formula & space group & case & functional & remark & atomic volume [Å3/atom] & experimental value \\
\hline
VKSe$_2$ & #15 & - & MACE-MPA-0 (machine-learned potential) & doubtful: it relaxed to a cell whose proportions differ from the given one's by over 8% & 29 & - \\
trigonal SbI$_3$ & - & - & PBE+D3(BJ) & - & 40 & volume = 42.20 Å³/atom (diffraction) \\
beta-cristobalite-type GeO2 & I-42d & - & DFT (r2SCAN) & - & 16 & GeO2 (P42/mnm): volume = 9.26 Å³/atom (diffraction) \\
YInGa4Al2N8 & Pm & -2.4% uniaxial strain along [100] & DFT (PBEsol) & - & 12 & - \\
sphalerite-type CdSe & - & - & DFT (PBEsol) & - & 28 & CdSe (P63mc): volume = 28.05 Å³/atom (diffraction) \\
CuSbTe$_2$ & #160 & - & DFT (PBE) & - & 33 & - \\
GeSiCSn & #31 & - & MACE-MPA-0 (machine-learned potential) & - & 17 & - \\
NbFePb$_2$O$_6$ & #123 & +0.75% biaxial strain in the (100) plane & PET-OMat-S (machine-learned potential) & - & 13 & - \\
Ta$_3$Ti$_3$C$_4$Si$_2$ & #156 & - & DFT (r2SCAN) & - & 12 & - \\
Pt$_3$Co$_3$Fe$_2$ & #115 & -1.6% biaxial strain in the (001) plane & EAM (force field) & - & 12 & - \\
KMgP & P4/nmm & - & PW91 & - & 26 & - \\
NbTiSr$_2$O$_6$ & #123 & +3% biaxial strain in the (001) plane & PET-OMat-S (machine-learned potential) & - & 14 & - \\
Zn$_{17}$La$_2$ & #166 & - & PET-OMat-S (machine-learned potential) & - & 17 & volume = 16.89 Å³/atom (diffraction) \\
SnSrO$_3$ & #74 & - & rigid-ion Morse (force field) & - & 13 & SnSrO3 (Pnma): volume = 13.13 Å³/atom (diffraction) \\
MnZn$_6$O$_8$ & #225 & - & PBE+U & - & 10 & - \\
8H-SiC & P63mc & started as P63mc (form 1) & Tersoff (force field) & - & 10 & volume = 10.34 Å³/atom (8-layer polytype, diffraction) \\
Li$_2$NaF$_3$ & #71 & at 1.5 GPa & DFT (PBE) & - & 10 & - \\
AlTi & #187 & -0.8% biaxial strain in the (11-20) plane & PET-OMat-S (machine-learned potential) & - & 16 & - \\
Ta & #229 & at 4 GPa & PET-MAD-S 1.6 (machine-learned potential) & - & 18 & Ta (Im-3m) at ambient pressure: volume = 18.06 Å³/atom (diffraction) \\
AlCuAgCo & #119 & -1% biaxial strain in the (001) plane & PET-OMat-S (machine-learned potential) & - & 13 & - \\
Al$_2$Ga$_4$P$_3$Sb$_3$ & #6 & - & DFT (PBEsol) & - & 24 & - \\
2H-WS2 & P63/mmc & - & GFN1-xTB (tight binding) & - & 17 & volume = 17.68 Å³/atom (diffraction) \\
Ge$_2$HfSnO$_6$ & #83 & - & DFT (PBEsol) & - & 13 & - \\
Ti$_3$WSi$_4$ & #25 & - & PET-MAD-S 1.6 (machine-learned potential) & - & 15 & - \\